Simulation summary

Experimentally, Li2GeTeO6 (R3) has a band gap of 4.65 eV (powder, diffuse reflectance).
Task: estimate the DFT-r2SCAN result for Li2GeTeO6 (R3).
Answer: calculated band gap 2.71 eV

Q: What does DFT-HSE06 give for Ba3Ti2SnO9 (P-3m1)?
A: The calculated band gap is 4.07 eV.

Q: What does DFT-HSE06 give for Tl2Ge2SiO5 (C2)?
A: The calculated band gap is 2.14 eV.

Q: What does DFT-r2SCAN give for K3VMo3O13·2H2O (C2/m)?
A: The calculated band gap is 3.23 eV.

Task: estimate the DFT-HSE06 result for KBa2NbO5 (I4/mcm).
Answer: calculated band gap 3.39 eV

Task: estimate the DFT-HSE06 result for ScAlCO (R-3m).
Answer: calculated band gap 0.33 eV

Task: estimate the DFT-HSE06 result for spinel Ho2MgSe4 (remark: 4f levels left out).
Answer: calculated band gap 2.14 eV

Q: What does DFT-r2SCAN give for Li3Sc(BO3)2 (P21/c)?
A: The calculated band gap is 5.28 eV.